First-principles data

[PBEsol] vacancy-ordered double perovskite rubidium hexachlorostannate: enthalpy of formation = -1.55 eV per atom; vs measured: formation enthalpy -1529 kJ/mol, or -1.761 eV/atom (single crystal, 298 K)
[r²SCAN] CaCeRu2O6 (R32), at 2 GPa: net magnetization = 0.20 Bohr magnetons per atom
[SevenNet-l3i5+D3(BJ) (machine-learned potential)] Cd3In2SnO8 (Cm, monoclinic), +1.6% equibiaxial strain in (010): strain energy = 2.885 meV/atom, mean in-plane normal stress in the tension-positive convention = 1.951 GPa
[PBEsol] ordered Sc0.5In0.5Co3N (P4/mmm, tetragonal), biaxially strained by -3% in the (001) plane, cell otherwise fixed: mean density of states in a window of roughly ±0.2 eV centred on E_F = 0.750 states/eV per atom, spin polarisation in the vicinity of the Fermi level = -13.91 %, highest spin moment of any atom = 0.774 μ_B, strain energy = 34.60 meV/atom, mean in-plane normal stress in the tension-positive convention = -17.92 GPa
[PBE] LaNi5In (P6_3/mmc, hexagonal): net magnetization = 0.09 Bohr magnetons per atom
[LDA] Zn2PCl (P-6m2) (remark: without LO-TO splitting): top zone-centre optical mode = 267 cm⁻¹
[MACE-MPA-0+D3(BJ) (machine-learned potential)] wurtzite cadmium telluride (P6_3mc, hexagonal): Hill shear modulus = 10.26 GPa, VRH-averaged elastic modulus E = 28.24 GPa, C11 = 52.57 GPa, C12 = 35.32 GPa, C13 = 25.42 GPa, C33 = 65.12 GPa; vs measured: CdTe (F-43m): shear modulus 13.9 GPa (polycrystal); CdTe (phase not stated): Young's modulus 35.9 GPa (polycrystal, 77 K, hot-pressed Irtran)
[PBE] WTe2, sheet: CBM depth below vacuum = 3.63 eV
[LDA] Sb2RuAlO6 (C2/m, monoclinic), at a pressure of 3 GPa (remark: doubtful): highest spin moment of any atom = 0.001 μ_B
[LDA] MnFe2Al (R-3m, rhombohedral), +2% equibiaxial strain in (11-20) (remark: doubtful): net magnetization = 0.00 Bohr magnetons per atom; vs measured: unstrained MnFe2Al (L21): saturation moment per atom 0.395 μB (spontaneous magnetisation at 4.2 or 5 K)
[PBE] ordered Zr0.5Ti0.5Si2 (F222, orthorhombic), uniaxially strained by -0.8% along [010]: mean density of states in a window of roughly ±0.2 eV centred on E_F = 0.357 states/eV per atom, strain energy = 0.985 meV/atom, axial stress under uniaxial loading (tensile positive) = -2.220 GPa
[PBE] PbPdCo2O4 (P2/m, monoclinic): enthalpy of formation = -0.85 eV per atom
[PBEsol] Cu3In2AlO6 (C2/m, monoclinic), +2% equibiaxial strain in (001): unit cell dimension a = 11.78 Å, b-axis lattice constant = 3.199 Å, c-axis length = 9.183 Å, ρ = 5.944 g/cm^3, mean nearest-neighbour (NN) spacing = 1.910 Å, shortest Al–neighbor distance in the first coordination shell = 1.904 Å
[PBEsol] TiRuIrAl (P4mm, tetragonal), uniaxially strained by -1.5% along [001] (remark: without LO-TO splitting): top zone-centre optical mode = 427 cm⁻¹
[PBE] CoRuNi2 (C2/m): mean density of states in a window of roughly ±0.2 eV centred on E_F = 1.522 states/eV per atom, average Fermi velocity = 2.448 10⁵ m/s, spin polarisation in the vicinity of the Fermi level = -20.21 %, highest spin moment of any atom = 1.430 μ_B
[PBEsol] HfNb3O8 (Cmmm, orthorhombic): largest Nb–ligand distance in the first coordination shell = 2.068 Å
[PBEsol] Al3PAs2 (Imm2, orthorhombic), uniaxially strained by +1% along [010]: unit cell dimension a = 3.965 Å, b-axis lattice constant = 12.01 Å, c-axis length = 5.572 Å, ρ = 3.276 g/cm^3, mean nearest-neighbour (NN) spacing = 2.404 Å, shortest Al–neighbor distance in the first coordination shell = 2.379 Å
[vdW-DF-C09] TiSi6C7 (R3m, rhombohedral), +1.5% strain along [0001], no Poisson relaxation: computed E_g = 0.73 eV
[PBEsol] TiNF (F-43m): ρ = 4.638 g/cm^3, mean nearest-neighbour (NN) spacing = 2.111 Å, unit cell dimension a = 4.875 Å, mean distance d_avg of the 8 nearest atoms from the Ti site = 2.111 Å
[PBE] silver indium oxide (R-3m, rhombohedral), at a pressure of 20 GPa (remark: doubtful): mean density of states in a window of roughly ±0.2 eV centred on E_F = 0.083 states/eV per atom
[LDA] SnMgSiGeN4 (Cm), +2% biaxial strain in the (001) plane, other dimensions held (remark: doubtful): orientationally averaged effective hole mass (harmonic average) = 0.653 m0
[PBE] NaGe2N3 (Cmc2_1, orthorhombic): atomic volume = 12.6 Å³ per atom
[SevenNet-l3i5 (machine-learned potential)] ordered Sn0.25Ge0.125Si0.625 (P3m1, trigonal): atomic volume = 24.5 Å³ per atom
[PBE] ordered Li3OCl0.5Br0.5 (P4/mmm, tetragonal): enthalpy of formation = -1.79 eV per atom
[r²SCAN] LaCo2B2 (I4/mmm, tetragonal): mean density of states in a window of roughly ±0.2 eV centred on E_F = 0.400 states/eV per atom
[PBE] BaSrHf2O6 (Cmmm) (remark: doubtful: it includes the strain energy of another functional's geometry): enthalpy of formation = -3.28 eV per atom
[HSE06@PBE] α-GaPO4 (P3121), +2% biaxial strain in the (0001) plane: computed min. direct gap = 6.364 eV; vs measured: unstrained GaPO4 (P3121): band gap 7.1 eV
[SevenNet-0 (machine-learned potential)] MgSnAs2 (R3m, rhombohedral): bulk elastic modulus = 39 GPa
[rev-vdW-DF2] ordered SnSe1.25Te0.75 (Pm, monoclinic): mean density of states in a window of roughly ±0.4 eV centred on E_F = 0.339 states/eV per atom
[GFN1-xTB (tight binding)] 4H-silicon carbide: E − E(P3m1) = -435.1 meV/atom
[PBE] Y3Sc2Al2N7 (R3m): atomic volume = 12.0 Å³ per atom
[GLLB-SC] ordered Cd0.5Zn0.5S (P-4m2, tetragonal): computed min. direct gap = 2.622 eV